In the lab, KBr (B1, Fm-3m) at ambient pressure shows a C44 of 5.08 GPa (single crystal, 298 K, adiabatic). In the lab, KBr (Fm-3m) at ambient pressure shows a Young's modulus of 27.4 GPa. In the lab, KBr (cubic, Fm-3m) at ambient pressure shows a C12 of 5.8 GPa (single crystal, 298 K). In the lab, KBr (rock salt, Fm-3m) at ambient pressure shows a shear modulus of 7.86 GPa (300 K, Hill average of single-crystal constants, ultrasonic pulse). In the lab, KBr (rock-salt, Fm-3m) at ambient pressure shows a C11 of 34.6 GPa (single crystal, 293 K). In the lab, KBr (rocksalt, Fm-3m) at ambient pressure shows a Poisson's ratio of 0.3. rock-salt KBr (Fm-3m) (at 6 GPa) was studied in PET-OMAD-S (machine-learned potential), where its G_VRH equals 10.83 GPa, its E_VRH equals 30.00 GPa, its elastic tensor component C11 equals 105.2 GPa, its elastic tensor component C12 equals 12.63 GPa, its elastic tensor component C44 equals 1.41 GPa and its ν_H equals 0.385.
Within PBEsol, half-Heusler TiPtGe (F-43m) (at 6 GPa) is found to have a G_VRH of 67.40 GPa, an E_VRH of 181.4 GPa, an elastic tensor component C11 of 254.3 GPa, an elastic tensor component C12 of 166.3 GPa and an elastic tensor component C44 of 89.68 GPa.
L10 PdAu was studied in PBEsol, where its G_VRH equals 52.04 GPa, its E_VRH equals 143.2 GPa, its Γ-point frequency of the computational cell's topmost phonon branch equals 196.3 1/cm, its ΔH_mix from the Fm-3m end members Pd and Au equals -77.24 meV atom⁻¹, its ν_H equals 0.376 and its polycrystalline longitudinal elastic wave velocity v_l equals 4.044 km s⁻¹.
Within PBEsol, 3R-copper indium oxide (at a pressure of 6 GPa) is found to have a G_VRH of 34.01 GPa, an E_VRH of 95.40 GPa, an elastic tensor component C11 of 206.3 GPa, an elastic tensor component C12 of 100.1 GPa and an elastic tensor component C13 of 138.4 GPa.
rhombohedral LiSbTe2 (R-3m) was studied in PET-OMAD-S (machine-learned potential), where its G_VRH equals 22.08 GPa, its E_VRH equals 53.33 GPa, its elastic tensor component C11 equals 61.21 GPa, its elastic tensor component C12 equals 17.76 GPa, its elastic tensor component C13 equals 16.54 GPa and its elastic tensor component C33 equals 50.69 GPa.
OsSe2 (Pa-3) was studied in PBEsol, where its G_VRH equals 115.3 GPa, its E_VRH equals 285.5 GPa, its elastic tensor component C11 equals 385.6 GPa, its elastic tensor component C12 equals 79.99 GPa, its elastic tensor component C44 equals 95.31 GPa and its ν_H equals 0.238.
rhombohedral ScInN2 (R3m) was studied in PET-OMat-S (machine-learned potential), where its G_VRH equals 47.65 GPa, its E_VRH equals 127.1 GPa, its elastic tensor component C11 equals 212.2 GPa, its elastic tensor component C12 equals 97.19 GPa, its elastic tensor component C13 equals 78.37 GPa and its elastic tensor component C33 equals 213.6 GPa.
rock-salt lanthanum monotelluride was studied in PET-OMAD-S (machine-learned potential), where its G_VRH equals 14.88 GPa, its E_VRH equals 41.97 GPa, its elastic tensor component C11 equals 164.5 GPa, its elastic tensor component C12 equals 35.17 GPa, its elastic tensor component C44 equals 1.74 GPa and its ν_H equals 0.411.
Measurements on NaI (Fm-3m) find a shear modulus of 8.4 GPa, a Young's modulus of 22 GPa, a C11 of 30.35 GPa (single crystal), a C12 of 9.12 GPa (single crystal, 300 K), a C44 of 7.37 GPa (single crystal, 293 K, ultrasonic) and a Poisson's ratio of 0.28 (single crystal, 300 K, isotropic average of handbook single-crystal elastic constants). Within LDA, rock-salt sodium iodide is found to have a G_VRH of 10.73 GPa, an E_VRH of 27.48 GPa, an elastic tensor component C11 of 44.73 GPa, an elastic tensor component C12 of 8.87 GPa, an elastic tensor component C44 of 7.51 GPa and a ν_H of 0.280.
tetragonal WMo3 (P4/mmm) was studied in PET-OMAD-S (machine-learned potential), where its G_VRH equals 100.1 GPa, its E_VRH equals 267.2 GPa, its elastic tensor component C11 equals 433.0 GPa, its elastic tensor component C12 equals 187.3 GPa, its elastic tensor component C13 equals 186.4 GPa and its elastic tensor component C33 equals 434.3 GPa.
Within PET-OMAD-S (machine-learned potential), rhombohedral potassium lutetium sulfide (R-3m) is found to have a G_VRH of 19.27 GPa, an E_VRH of 50.33 GPa, an elastic tensor component C11 of 68.04 GPa, an elastic tensor component C12 of 35.24 GPa, an elastic tensor component C13 of 28.74 GPa and an elastic tensor component C33 of 67.68 GPa.
Measurements on BeO (P63mc) find a shear modulus of 143 GPa (density 2.84 g/cm3, not fully dense), a Poisson's ratio of 0.201 (isotropic average of measured elastic constants) and a longitudinal speed of sound of 11.5 km/s (ceramic, Thermalox grade, sample density 2.84 g/cm3). Measurements on BeO (hexagonal, P63mc) find a Young's modulus of 380 GPa. beta-beryllium monoxide was studied in PBEsol, where its G_VRH equals 128.4 GPa, its E_VRH equals 318.6 GPa, its E − E_WZ equals 19.12 meV atom⁻¹, its ν_H equals 0.240 and its polycrystalline longitudinal elastic wave velocity v_l equals 11.38 km s⁻¹.